Simulation summary

At the rev-vdW-DF2 level, Pt4Ag2Se7S [C2] (far pair) shows a density of states within about 0.4 eV of the Fermi level of 0.455 states/eV per atom.
According to r²SCAN, substitutional S on the Te site (S_Te) in PdTe2 [P-3m1] (1 in 36) (remark: doubtful: the k-mesh, or the interpolation on it, may be too coarse) has a lattice constant a of 4.063 Å and a lattice constant c of 5.206 Å.
According to SG4, Ag substituting for Pd in L12 PdCu3 [Pm-3m] (1 in 8) has a substitution energy of 0.5 eV.
According to r2SCAN+D3(BJ)-ATM, the (1 0 0) SrMgZnGa2 surface [I-4m2] (8.7 Å film) has a work function of 3.6 eV.
At the optB86b-vdW level, a neutral Hf monovacancy (V_Hf) in Hf2Zr2Al3 [Cmmm] (28-atom cell, from the pure elements) (remark: doubtful: it includes the strain energy of another functional's geometry) shows a formation energy of 2.4 eV.
According to r2SCAN+rVV10, substitutional As on the S site (As_S) (next to 2 Mo and 1 W) in a sheet of WMoS2Se2 (1 in 12) (remark: doubtful: the cell isn't fully relaxed) has a theoretical widest gap near the Fermi level of 1.618 eV and a theoretical gap between filled and empty levels of 0.000 eV.
At the PBEsol level, AuCu3 [I4/mmm] shows a density of states within about 0.2 eV of the Fermi level of 0.287 states/eV per atom and a mean Fermi velocity of 10.23 10⁵ m/s.
According to PBEsol, WRh5 [P-62m] has a theoretical band gap of 0.0 eV.
At the rVV10 level, substitutional Cl on the Se site (Cl_Se) (site 2 of 4) in TiHf2TaSe8 [P2/m] (1 in 16) (remark: doubtful: a reported test of magnetic order or of stability may not show what is said of it) shows a density of states within about 0.4 eV of the Fermi level of 0.367 states/eV per atom.
At the LDA level, PtAuCuIn [I-4m2] (remark: doubtful: it includes the strain energy of another functional's geometry) shows a formation energy of -0.2 eV per atom.
At the optPBE-vdW level, neutral W on the Mo site (W_Mo) in a sheet of WMo2O8 (33-atom cell) shows a density of states within about 0.4 eV of the Fermi level of 0.281 states/eV per atom.
According to rev-vdW-DF2, Rh substituting for Pt in PtS [P42/mmc] (1 in 16) (remark: doubtful: the moment doesn't fit the electron count, so bands are partly filled on this k-mesh) has a net spin moment of the cell of 0.763 μB and a largest spin moment on one atom of 0.416 μB.
According to DD-PBE0, a neutral Cd monovacancy (V_Cd) in KCd2F5 [Immm] (32-atom cell) (remark: doubtful: the run may have ended in a false, metastable or unconverged electronic or spin state) has a theoretical widest gap near the Fermi level of 4.942 eV, a theoretical gap between filled and empty levels of 0.000 eV and a largest spin moment on one atom of 0.716 μB.
According to r²SCAN, substitutional As on the Bi site (As_Bi) (site 1 of 2) in KNaMg2Bi2 [P4mm] (1 in 8) has a lattice constant a of 4.783 Å, a lattice constant c of 8.062 Å, a mean distance from the doped site to its 4 nearest neighbours of 2.719 Å and a change in volume per atom of -2.526 %.
According to TASK, GaAl2N2P [P1] has a theoretical widest gap near the Fermi level of 0.689 eV and a theoretical gap between filled and empty levels of 0.689 eV.
According to PBEsol, Mn4GaAl [Cmmm] has a volume of 11 Å³ per atom.
According to vdW-DF2, Na5HCl2F2 [C2/m] (remark: doubtful: it includes the strain energy of another functional's geometry) has a formation energy of -2.1 eV per atom.
At the r²SCAN level, ZnSe [R3m] shows a volume of 23 Å³ per atom. When ZnSe (F-43m) is measured, the volume is 22.55 Å³/atom (diffraction).
According to HSE06, substitutional Ge on the In site (Ge_In) in Nb4InGaB2 [P-6m2] (1 in 4) (remark: doubtful: it includes the strain energy of another functional's geometry) has a substitution energy of -0.1 eV.
At the PBEsol level, CeSF [P4/nmm] shows a density of states within about 0.4 eV of the Fermi level of 2.295 states/eV per atom, a spin polarisation near the Fermi level of 84.24 % and a largest spin moment on one atom of 0.830 μB.
At the PBEsol level, a neutral Mn monovacancy (V_Mn) in SrCaMnSe3 [Cmcm] (36-atom cell, from the pure elements) (remark: not the ground state) shows a formation energy of 1.2 eV.
At the PBEsol level, substitutional P on the Ge site (P_Ge) (next to 4 Pt) in Ti4Pt3NiGe4 [Amm2] (1 in 8) shows a substitution energy of 0.4 eV.
According to HSE06, the (10-10) BaPdAg2 surface [R-3m] (8.0 Å film) has a density of states within about 0.2 eV of the Fermi level of 0.290 states/eV per atom.
According to LDA, substitutional Na on the Sn site (Na_Sn) in pyrite-type SnO2 (1 in 8) has a theoretical widest gap near the Fermi level of 1.417 eV and a theoretical gap between filled and empty levels of 0.000 eV. In experiments on undoped SnO2 (rutile, P42/mnm), the band gap is 3.7 eV.
According to r2SCAN+D3(BJ), the (001) surface of InTaO4 [C2/m] (19.9 Å film) has an ionization energy of 8.5 eV.
According to r²SCAN, the (1 0 1) Mn2AgAl3 surface [P4/mmm] (10.7 Å film) has a magnetic moment of 1.1 μB per atom.
At the SCAN level, the (0001) surface of hexagonal YH3O3 [P63/m] (8.7 Å film) shows an electron affinity of 1.2 eV.
According to PBEsol+DMFT, a (001) film of Cr3Co (about 8 Å thick ({110} on the underlying cubic axes), with Fe for the outermost Co) has a theoretical band gap of 0.0 eV.
At the r2SCAN+rVV10 level, substitutional Pd on the Cu site (Pd_Cu) in chalcopyrite CuAlSe2 (1 in 16) shows a net spin moment of the cell of 1 μB and a largest spin moment on one atom of 0.491 μB.
At the r2SCAN+D3(BJ) level, TiV2C2 [R-3m] shows a density of states within about 0.2 eV of the Fermi level of 0.322 states/eV per atom.
According to PET-MAD-S 1.6 (machine-learned potential), the (010) surface of GaAlAsSb [Cm] (10.6 Å film) has a surface energy of 0.3 J/m².
According to PBEsol, the (11-20) RbScTe2 surface [P63/mmc] (8.5 Å film) has an ionization energy of 4.4 eV.